Simulation summary

ZrNi3P2 (space group C2/m) by r2SCAN → crystal density 7.27 g/cc, formation energy with respect to competing phases 47 meV/atom, energy of cohesion 5.32 eV per atom, D(E$_F$) 0.48 per eV per atom
Ruddlesden–Popper NaLaTiO$_4$ by HSE06 → computed energy band gap 4.25 eV
Mn$_6$FeCo$_5$ (space group Immm, #71) by r2SCAN → ΔE$_f$ -0.09 eV per atom
Li$_2$BeCl$_4$ (space group Pnma, #62), (100) surface plane by r2SCAN → E$_{surf}$ 0.15 J/m2
YBi(BO3)2 (space group R-3) by r2SCAN → average potential for lithium uptake down to 1.5 V 2.36 V, Li storage capacity down to 1.5 V 194 mAh/g, ΔV/V (Li half-cell, discharged to 1.5 V) 28 %, maximum relative contribution of bismuth reduction to the capacity 100 %
PrRhIn (space group P$\bar{6}$2m, #189), (10$\bar{1}$1) surface plane by r2SCAN → E$_{surf}$ 1.18 J/m2
YPS4 (space group P-1) by HSE06 → computed direct band gap 3.15 eV, computed band gap with SOC 3.05 eV
pyrochlore Y2Hf2O7 (space group Fd-3m) by HSE06 with spin-orbit coupling → E$_g$,dir − E$_g$ (HSE06+SOC) 0.00 eV, HSE06 band gap reduction due to spin-orbit coupling 0.08 eV
NaYMnWO$_6$ (space group P2$_1$, #4) by r2SCAN+U → ΔE$_f$ -2.70 eV per atom
Cs4InI5 (space group I4) by HSE06 → computed direct band gap 3.69 eV, computed band gap with SOC 3.58 eV
Heusler Fe$_2$MnAl by OFR2 → max. atomic moment 2.14 μB, magnetization 0.00 T, FM stabilisation energy against the most favourable competing order -46 meV per magnetic atom [measured: saturation moment per atom = 0.395 μB (magnetization)]
Heusler LuCu2In (space group Fm-3m) by r2SCAN+rVV10 → ΔE$_f$ -0.35 eV per atom
Ti$_4$MoCo (space group Amm2, #38), (104) surface plane by r2SCAN → E$_{surf}$ 2.24 J/m2
ZnGa2GeN4 (space group I-42m) by r2SCAN → bulk modulus B$_0$ 193 GPa
CaRu$_2$Ge$_2$ (space group I4/mmm, #139) by r2SCAN → V/N 18.1 Å3/atom
TiV$_3$O$_9$ (space group C2/m, #12) by r2SCAN+U (remark: the magnetic order is undecided) → max. atomic moment 0.66 μB, magnetization 0.08 T, FM stabilisation energy against the most favourable competing order 0.0 meV per magnetic atom
MgBeSi$_2$P$_4$ (space group I$\bar{4}$, #82) by r2SCAN → shear modulus G 52 GPa, Young modulus 130 GPa
SrNiF$_4$ (space group Cmc2$_1$, #36) by r2SCAN+U → crystal density 4.59 g/cc, formation energy with respect to competing phases 14 meV/atom
ordered CuAlSe$_{1.5}$S$_{0.5}$ (space group C2, #5) by r2SCAN → crystal density 4.50 g/cc, formation energy with respect to competing phases 4 meV/atom, energy of cohesion 3.99 eV per atom
TiVGeC (space group P63mc) by r2SCAN → shear modulus G 112 GPa, Young modulus 278 GPa
Ca$_2$NBr (space group R$\bar{3}$m, #166) by r2SCAN → bulk modulus B$_0$ 61 GPa
BiScTe$_3$ (space group R3m, #160) by r2SCAN+rVV10 → ΔE$_f$ -0.83 eV per atom
tetragonal BaO$_2$ (space group I4/mmm, #139) by HSE06 → computed direct band gap 3.82 eV
Mg$_2$VF$_6$ (space group P4$_2$/mnm, #136) by r2SCAN+U → energy by which the lowest altermagnetic ordering is favored over its best non-AM competitor 0.0 meV per magnetic atom